DFT results

| compound | symmetry | system | functional | remark | calculated minimum direct energy gap [eV] | observed |
|---|---|---|---|---|---|---|
| In<sub>2</sub>Ba<sub>3</sub>As<sub>4</sub> | C2/m, #12 | - | r²SCAN | - | 0.423 | - |
| magnesium antimonate (MgSb<sub>2</sub>O<sub>6</sub>) | C2/m, #12 | - | rMS-RPBEl | - | 1.617 | MgSb2O6 (P42/mnm): band gap = 4.05 eV (powder, UV-vis diffuse reflectance) |
| MgCaS<sub>2</sub> | P4/mmm, #123 | - | DSH | - | 3.687 | - |
| MoBr<sub>6</sub> | P-31m, #162 | - | LDA | - | 0.210 | - |
| Al<sub>2</sub>B<sub>2</sub>N<sub>2</sub>SbAs | Cm, #8 | same cell size and shape as Ga<sub>2</sub>B<sub>2</sub>N<sub>2</sub>SbAs | HISS | doubtful | 0.352 | - |
| Mg<sub>2</sub>K<sub>2</sub>Si<sub>2</sub>O<sub>7</sub> | P-31m, #162 | 4.5 GPa | SCAN0 | - | 8.582 | - |
| Ga<sub>4</sub>PAs<sub>2</sub>Sb | Pmm2, #25 | same cell size and shape as Al<sub>4</sub>PAs<sub>2</sub>Sb | HSE06 | - | 0.976 | - |
| Mg<sub>4</sub>RbSb<sub>3</sub> | P4/mmm, #123 | 4 GPa | HSE06 | - | 1.196 | - |
| NaSr2CsCl6 | R3 | - | PBEsol | - | 5.108 | - |
| Al<sub>2</sub>InSc<sub>3</sub>N<sub>6</sub> | P3m1, #156 | - | GW (G0W0@HSE06) | - | 2.731 | - |
| wurtzite beryllium telluride | - | biaxially strained by -0.75% in the (11-20) plane | DD-RSH-CAM | - | 3.625 | unstrained BeTe (zinc blende, F-43m): smallest direct gap = 4.1 eV (300 K, optical reflection) |
| LuTaN2 | P63/mmc | - | HISS | doubtful | 0.839 | - |